When monoclinic Li$_{2}$ScBiS$_{4}$ (C2/m) is calculated with PBEsol (remark: doubtful), the conduction-band effective mass is 0.88 m_0.
When MgScPtSi (P63mc) is calculated with PBEsol, the frequency of the lowest Γ-point optical mode (negative values denote imaginary frequencies) is 39.55 cm^-1.
When monoclinic Mg$_{5}$Zn$_{2}$O$_{7}$(001) surface (C2/m) (film thickness 13.2 Å) is calculated with PBE+D3, the VBM depth below vacuum is 4.37 eV.
When the (101) surface of BaCo2As2 (I4/mmm) (11.1 Å film) is calculated with r²SCAN (remark: doubtful), the theoretical band gap is 0.00 eV. Experiment gives bulk BaCo2As2 (I4/mmm) a band gap of 0 eV (a metal, no gap).